Computed values

Task: estimate the PBEsol+D3(BJ) result for 2H-GaSb (+2% (101̄0) biaxial strain) (remark: without LO-TO splitting).
Answer: ω_max(Γ) 227 cm⁻¹
Experiment gives unstrained GaSb (zinc blende, F-43m) a highest zone-centre phonon of 225.6 cm⁻¹ (Raman scattering).

Task: estimate the DFT-PBEsol result for cubic BaTiO₃ [Pm3̄m, cubic].
Answer: atomic volume 12.5 Å³ per atom
In experiments on BaTiO3 (Pm-3m), the volume is 12.89 Å³/atom (diffraction).

Q: What does PET-OMat-S (machine-learned potential) give for Ti3SiC4 [P-43m]?
A: The lowest Γ-point phonon frequency excluding acoustic modes (imaginary reported as negative) is 210.8 cm⁻¹.

Q: What does HSE06+D3(BJ) give for B3 P1 Sb2 [P3m1, trigonal]?
A: The calculated minimum direct band gap is 1.661 eV.

Task: estimate the hybrid DFT (HSE06) result for Cu1 Li1 S1 [P6₃/mmc, hexagonal] (+2% (0001) biaxial strain).
Answer: calculated minimum direct band gap 1.635 eV

Q: What does DFT-PBEsol give for Ag1 Mo7 [C2/m, monoclinic] (-1% (001) biaxial strain)?
A: The atomic volume is 15.3 Å³ per atom.

Task: estimate the DFT-PBEsol result for Al1 C2 La6 Zn1 [P4/mmm, tetragonal].
Answer: density 5.857 g/cm³, average nearest-neighbor distance 2.773 angstrom, a-axis lattice constant 5.130 angstrom, unit-cell parameter c 10.23 angstrom and average Al-site bond length (12 nearest neighbors) 3.622 angstrom

Task: estimate the DFT-PBEsol result for MoWN2 [P-6m2].
Answer: density 12.78 g/cm³, average nearest-neighbor distance 2.163 angstrom, a-axis lattice constant 2.845 angstrom, unit-cell parameter c 5.706 angstrom and average Mo-site bond length (6 nearest neighbors) 2.202 angstrom

Q: What does DFT-PBEsol give for Ga1 In1 N2 [R3̄m, rhombohedral] (remark: without LO-TO splitting)?
A: The ω_max(Γ) is 562 cm⁻¹.

Task: estimate the DFT-PBE result for B2 Ni13 Y3 [P6/mmm, hexagonal].
Answer: largest on-site spin moment 0.330 μ_B

Task: estimate the DFT (LDA) result for Sn2CGe [Pmn21].
Answer: atomic volume 20.4 Å³ per atom

Task: estimate the MACE-MPA-0 (machine-learned potential) result for Ag1 Bi1 S2 [R3̄m, rhombohedral] (remark: without LO-TO splitting).
Answer: ω_max(Γ) 241 cm⁻¹

Task: estimate the hybrid DFT (HSE06) result for Cr2 F5 [C2/c, monoclinic].
Answer: largest on-site spin moment 3.079 μ_B
When Cr2 F5 (C2/c) is measured, the ordered moment is 2.66 μB (for Cr, 2 K, neutron powder diffraction).

Q: What does DFT (r2SCAN) give for K4 O6 Sb1 Ta1 [P3, trigonal] (uniaxial [0001] strain of -3%)?
A: The ΔE vs. the undeformed cell is 6.810 meV per atom and the uniaxial stress (+ tensile, − compressive) is -4.406 GPa.

Task: estimate the PET-MAD-S 1.6 (machine-learned potential) result for Na1 Nb1 S2 [P6₃/mmc, hexagonal] (-0.75% (0001) biaxial strain).
Answer: ΔE vs. the undeformed cell 1.317 meV per atom and ⟨σ_∥⟩ (tension positive) -1.581 GPa

Task: estimate the rVV10 result for Ca1 Se2 [I4/mmm, tetragonal] (uniaxial [001] strain of +3%) (remark: without LO-TO splitting).
Answer: ω_max(Γ) 234 cm⁻¹

Task: estimate the LAK result for O2 Tb1 [Fm3̄m, cubic] (in the unit cell of PrO₂).
Answer: largest on-site spin moment 6.083 μ_B

Task: estimate the DFT (r2SCAN) result for Co2 Ni1 Ru3 [P3̄m1, trigonal] (remark: doubtful).
Answer: atomic volume 12.4 Å³ per atom

Task: estimate the EAM (force field) result for Co1 Fe1 Ni2 [F4̄3m, cubic].
Answer: atomic volume 11.3 Å³ per atom

Q: What does DFT-PBE give for Hf1 Si2 Ti1 [P2₁/m, monoclinic] (+1% (100) biaxial strain)?
A: The electronic DOS in a window of about ±0.2 eV centered on the Fermi energy is 0.284 states/eV per atom, the ΔE vs. the undeformed cell is 2.730 meV per atom and the ⟨σ_∥⟩ (tension positive) is 2.972 GPa.

Task: estimate the DFT-PBEsol result for As1 Cd2 Mg1 P1 [P3m1, trigonal] (uniaxial [112̄0] strain of +2.4%).
Answer: a-axis lattice constant 4.205 angstrom, unit-cell parameter c 6.774 angstrom, density 5.587 g/cm³, average nearest-neighbor distance 2.674 angstrom, minimum first-shell distance around Cd 2.626 angstrom and distance from Cd to its farthest first-shell neighbor 3.076 angstrom

Task: estimate the PET-OMat-S (machine-learned potential) result for Si7 Sn3 [R3m, rhombohedral] (-0.8% (0001) biaxial strain) (remark: without LO-TO splitting).
Answer: ω_max(Γ) 467 cm⁻¹

Q: What does HSE06@PBE give for Al1 Ga2 P3 [Cm, monoclinic]?
A: The calculated minimum direct band gap is 2.342 eV.

Q: What does DFT (r2SCAN) give for Fe4 Li3 Na1 O8 [P1̄, triclinic]?
A: The largest on-site spin moment is 4.090 μ_B.

Task: estimate the DFT-PBEsol result for Hf1 O6 Sn1 Zn2 [R3, rhombohedral].
Answer: a-axis lattice constant 5.272 angstrom, unit-cell parameter c 14.19 angstrom, density 7.644 g/cm³ and average nearest-neighbor distance 2.002 angstrom

Q: What does PBE+U give for Co4 K2 O7 Zn2 [P4₂/mnm, tetragonal]?
A: The largest on-site spin moment is 2.630 μ_B.

Q: What does PET-OMAD-S (machine-learned potential) give for wurtzite MgO [P6₃mc, hexagonal] (+1.12% [11̄00]/[112̄0] shear strain)?
A: The lowest Γ-point phonon frequency excluding acoustic modes (imaginary reported as negative) is 183.5 cm⁻¹.

Q: What does DFT-PBE give for K1 Na2 S3 [Amm2, orthorhombic] (uniaxial [100] strain of +0.75%)?
A: The calculated minimum direct band gap is 1.623 eV.

Task: estimate the PBE+D3(BJ) result for Bi2 S3 [R3̄m, rhombohedral].
Answer: atomic volume 25.5 Å³ per atom
As measured, Bi2 S3 (Pnma) has a volume of 25.36 Å³/atom (diffraction).

Q: What does DFT-PBEsol give for Ni1 W1 [P4/mmm, tetragonal]?
A: The incompressibility is 285 GPa.

Task: estimate the DFT (LDA) result for F6 Ni1 Si1 [P4/mmm, tetragonal].
Answer: electronic DOS in a window of about ±0.2 eV centered on the Fermi energy 0.365 states/eV per atom, spin polarisation in the vicinity of the Fermi level -72.41 % and largest on-site spin moment 1.006 μ_B

Q: What does HSEsol give for Cd1 Mg1 O6 Sn2 [R3, rhombohedral] (P = 16 GPa)?
A: The calculated electronic band gap is 3.56 eV.